r2SCAN+rVV10 gives Bi$_{2}$SnInCu$_{2}$Pd$_{2}$ (P3m1, No. 156) (superlattice with a 1 + 1 repeat) a mean density of states in a window of roughly ±0.4 eV centred on E$_{F}$ of 0.348 states/eV per atom. PBE+D3 predicts that Ga$_{2}$SbBi (R3m, No. 160) has a mean density of states in a window of roughly ±0.4 eV centred on E$_{F}$ of 0.068 states/eV per atom. r2SCAN+D3(BJ) gives TiSeS (P3m1) (3 + 3 superlattice) (remark: doubtful) a mean density of states in a window of roughly ±0.4 eV centred on E$_{F}$ of 0.199 states/eV per atom. LDA predicts that FeCrN$_{2}$ (P3m1, No. 156) has a mean density of states in a window of roughly ±0.4 eV centred on E$_{F}$ of 0.839 states/eV per atom, a spin polarization ratio near the Fermi energy of 3.41 % and a largest atomic spin magnetic moment of 1.175 Bohr magnetons. RPBE gives fcc Cu a mean density of states in a window of roughly ±0.4 eV centred on E$_{F}$ of 0.293 states/eV per atom, a Drude ħω_p (rms average over x, y and z) of 9.068 eV and a product of resistivity and electron mean free path, averaged over directions of 6.791 10⁻¹⁶ Ω m². In experiments on Cu (Fm-3m), the plasma energy is 8.8 eV (by fitting optical data). rVV10 gives AuBiNCl (R3m) a mean density of states in a window of roughly ±0.4 eV centred on E$_{F}$ of 0.613 states/eV per atom. PBEsol predicts that Mo$_{3}$Nb (R$\bar{3}$m, No. 166) has a mean density of states in a window of roughly ±0.4 eV centred on E$_{F}$ of 0.531 states/eV per atom. LDA predicts that Zr$_{2}$CSe MAX phase has a mean density of states in a window of roughly ±0.4 eV centred on E$_{F}$ of 0.244 states/eV per atom. r²SCAN gives TaHfCN (R3m, No. 160) a mean density of states in a window of roughly ±0.4 eV centred on E$_{F}$ of 0.286 states/eV per atom. WC predicts that PtPdSi (I-4m2) has a mean density of states in a window of roughly ±0.4 eV centred on E$_{F}$ of 0.415 states/eV per atom. LDA predicts that ZrTiGe2 (Amm2) has a mean density of states in a window of roughly ±0.4 eV centred on E$_{F}$ of 0.507 states/eV per atom. rVV10 gives WNbSSe$_{3}$ (Pmm2, No. 25) a mean density of states in a window of roughly ±0.4 eV centred on E$_{F}$ of 0.442 states/eV per atom.